First-principles data

orthorhombic CuAg2AsS4 (space group Pmn21) was studied in DFT (r2SCAN), where its incompressibility equals 62 GPa.

Within DFT (r2SCAN), a neutral missing N atom in tetragonal Mn2ScN (space group P4/nmm) (at the N-rich extreme) is found to have a ΔEf of 4.27 eV.

Within DFT (r2SCAN), cubic NbCuBa2O6 (space group Fm-3m) is found to have a volume per atom of 13.1 Å3/atom.

NaPtAsS2 (space group Pca21) was studied in hybrid DFT (HSE06), where its calculated VBM–CBM gap equals 2.38 eV.

cubic La3SbTe3 (space group P213) was studied in an optimally tuned hybrid (PBE-based, with a spin-orbit correction), where its calculated optimally tuned hybrid-functional separation between the lowest direct gap and the fundamental gap equals 0.09 eV.

orthorhombic AgLi2As (space group Cmcm) was studied in r²SCAN+rVV10, where its magnetization M equals 0.00 Bohr magnetons per atom.

Within r²SCAN+U, orthorhombic SnNi24Mg11O36 (space group Cmmm) is found to have a calculated Eg (with SOC) of 1.15 eV.

Within DFT (r2SCAN), the (100) surface of RuAsP (space group P21/c) is found to have an E_surf of 1.43 J/m^2.

Within DFT (r2SCAN), monoclinic MgCuLiSiO4 (space group Pc) is found to have a calculated VBM–CBM gap of 1.24 eV.

Within DFT (r2SCAN), monoclinic AlGaSe3 (space group Cm) is found to have a calculated smallest direct gap of 1.62 eV.

monoclinic SnO2 (stannic oxide) (space group C2/m) was studied in r²SCAN0, where its volume per atom equals 12.2 Å3/atom. In the lab, SnO2 (P42/mnm) shows a volume of 11.92 Å³/atom (diffraction).

Within DFT (r2SCAN), a neutral missing N atom in monoclinic MoMnCoN3 (space group Cm) (at the N-rich extreme) is found to have a ΔEf of 0.36 eV.

Within r²SCAN+U, tetragonal MoO2 (molybdenum dioxide) (space group I4/m) is found to have a G of 32 GPa and a modulus of elasticity of 89 GPa.

Within DFT (r2SCAN), monoclinic MnGd15O24 (space group C2) (remark: the magnetic order is undecided) is found to have a largest atomic magnetic moment of 6.85 Bohr magnetons, a saturation magnetic polarisation Js of 0.32 T and a FM stabilisation energy against the most favourable competing order of -5 meV per magnetic atom.

Within DFT (r2SCAN), ScMg2Rh3 (space group P-3m1) is found to have an E_f of -0.73 eV atom⁻¹.

orthorhombic ZnUO4 (zinc uranate) (space group Cmmm) was studied in r²SCANh, where its E_f equals -2.77 eV atom⁻¹.

Within r²SCAN+rVV10, cubic AgTe3 (space group Im-3m) is found to have a volume per atom of 28.0 Å3/atom. When AgTe3 (R3m) is measured, the volume is 28.44 Å³/atom (diffraction).

monoclinic Zn10CdMg9O20 (space group Pm) was studied in r²SCAN+rVV10, where its volume per atom equals 11.9 Å3/atom.

Within DFT (r2SCAN), Na3Mg2TaO6 (space group C2/m) is found to have an E_f of -2.67 eV atom⁻¹.

tetragonal LaBaSb (space group I4/mmm) was studied in r²SCAN+rVV10, where its E_f equals -1.09 eV atom⁻¹.

SOD-zinc(II) oxide (ion: O, by: vacancy, directions: 3) was studied in a learned potential (on structures that it relaxed and DFT didn't), where its activation energy for oxygen migration in all three dimensions by the vacancy mechanism, from a machine-learned interatomic potential equals 1.41 eV.

Within DFT (r2SCAN), the (010) surface plane of orthorhombic WTa3Si2 (space group Fmm2) is found to have an E_surf of 2.91 J/m^2.

Within DFT (r2SCAN), trigonal Th2SrN3 (space group P-3m1) is found to have an E_f of -1.59 eV atom⁻¹.

Within r²SCAN+rVV10, Li2GeSe3 (space group Cc) is found to have a volume per atom of 23.2 Å3/atom.

Within DFT (r2SCAN), the (010) surface plane of CrB-type NiPr (remark: on (010), nearest to Ni and Pr) is found to have a dissociation barrier of adsorbed NH3 (r2SCAN) of 0.65 eV, an adsorption energy ΔE_ads of NH3 dissociated into neighboring fragments, calculated with r2SCAN of -1.77 eV and a r2SCAN transition-state energy for NH3 dissociation of -0.01 eV.

Within DFT (PBEsol), SrSn3(PO4)4 (space group P21) is found to have a volume per atom of 13.1 Å3/atom.

Within DFT (r2SCAN), the (001) surface plane of orthorhombic MnW2B4 (space group Immm) is found to have a vacuum work function of 4.90 eV.

hexagonal Ni6ZrHf (space group P-6m2) was studied in DFT (r2SCAN), where its magnetization M equals 0.00 Bohr magnetons per atom.

rhombohedral SbSe (space group R-3m) was studied in r²SCAN+D4, where its E_f equals -0.13 eV atom⁻¹.

The (101) surface of TlAg2Zn2(AsO4)3 (space group I41/acd) was studied in DFT (r2SCAN) (remark: perhaps lowered by a distortion), where its E_surf equals 0.81 J/m^2.

Within DFT (PBEsol), tetragonal Ti2Si (space group I4/mcm) is found to have an incompressibility of 149 GPa.

The (111) surface of ThTiN2 (space group Pnma) was studied in DFT (r2SCAN), where its vacuum work function equals 2.54 eV.